First-principles data

antiperovskite Sr3SnO [Pm-3m] / PET-OMAD-S (machine-learned potential) / volume per atom 26.4 A^3/atom
Ba2BiNbO6 [C2/m] / GW (G₀W₀@r2SCAN) / computed bandgap energy 3.00 eV [experiment: Ba2BiNbO6 (double perovskite, R-3): band gap 2.8 eV (film, 300 K, UV-vis-NIR absorption)]
ordered CaAuAgSi1.5Ge0.5 [C2] / PET-MAD-S 1.6 (machine-learned potential) / volume per atom 19.3 A^3/atom
VS2 [R-3m], -1.6% biaxial strain in the (0001) plane / HSE06+D3(BJ) / lowest q = 0 optical phonon frequency ν_opt (minus sign if imaginary) 268.4 cm⁻¹
double perovskite NaLa2TaO6, -1.6% biaxial strain in the (010) plane / DFT-r2SCAN / total (electronic + ionic) dielectric constant 24.4
Ni2AuSn2 [P3m1] / DFT-r2SCAN / N(E) within ~0.2 eV of EF 0.382 states/eV per atom
ordered Cd1.5Zn0.5SnO3 [C2] / vdW-DF2 / computed bandgap energy 1.46 eV
TlAlPAs [Cc] / DFT-HSE06 / ΔHf -0.28 eV atom⁻¹
AgMn2GaSe4 [I-42m] / PBE0 (remark: not the ground state) / max. atomic spin moment ms 4.577 Bohr magnetons
PdAl [R-3m] / HSEsol / volume per atom 13.9 A^3/atom
NbCu2 [I4/mmm] / BEEF-vdW (remark: without LO-TO splitting) / highest phonon wavenumber at q = 0 (without LO–TO splitting) 210 cm⁻¹
YCoAl5 [P4/mmm] / DFT-PBEsol / elastic stiffness coefficient c33 212.6 GPa / elastic stiffness coefficient c44 70.30 GPa / VRH Poisson's ratio 0.199 / longitudinal wave velocity of the polycrystalline aggregate 7.075 km/s / S-wave velocity of the polycrystalline material 4.335 km/s / θD^el 555.8 K